DFT results

When Ru2TaTi (space group P4/mmm) (ε_biax = +2% in the (110) plane) is calculated with PET-MAD-S 1.6 (machine-learned potential), the volume is 15.6 Å³/atom.

We ran MACE-MPA-0 (machine-learned potential) on CoNi2Ru2Si10 (space group R3m) and found that its volume is 14.0 Å³/atom.

We ran PET-OMat-S+D3(BJ) (machine-learned potential) on AlBi2Ga (space group P-4m2) (under uniaxial strain of -1% in the [001] direction) and found that its volume is 32.2 Å³/atom.

When HfO3Zn (space group R3c) is calculated with MACE-MPA-0 (machine-learned potential) (remark: doubtful), the bulk modulus is 187 GPa.

When MgZnO2 (space group R-3m) (+1.5% uniaxial strain along [0001]) is calculated with optB88-vdW, the energy relative to the unstrained cell is 1.992 meV/atom and the uniaxial stress, positive in tension is 4.583 GPa.

When CoO (space group R3m) (-3% biaxial strain in the (0001) plane, other dimensions held) is calculated with PBE+U, the calculated band gap is 0.83 eV.

We ran PET-MAD-S 1.6 (machine-learned potential) on GeNbSi2Ti2 (space group P2/m) (ε_biax = +3% in the (001) plane) and found that its volume is 16.0 Å³/atom.

We ran PBE on C5GeSi4 (space group I-4m2) and found that its transverse speed of sound in a polycrystal is 6.877 km/s and its elastic Debye temperature is 1018 K.

When diamond cubic tin (at a pressure of 3 GPa) is calculated with WC (remark: doubtful), the density of states within about 0.2 eV of the Fermi level is 0.065 states/eV per atom.

We ran PET-OMat-S (machine-learned potential) on chalcopyrite silver indium selenide (ε_biax = -1% in the (001) plane) (remark: without LO-TO splitting) and found that its top optical phonon is 193 cm-1. In experiments on unstrained AgInSe2 (I-42d), the highest zone-centre phonon is 219 cm⁻¹ (single crystal, polarised far-infrared reflectivity at room temperature).

We ran r2SCAN+rVV10 on SnTe4Ti (space group P-3m1) (at a pressure of 6 GPa) and found that its volume is 26.4 Å³/atom.

When wurtzite gallium antimonide (space group P63mc) is calculated with PBE+D3(BJ), the volume is 29.3 Å³/atom.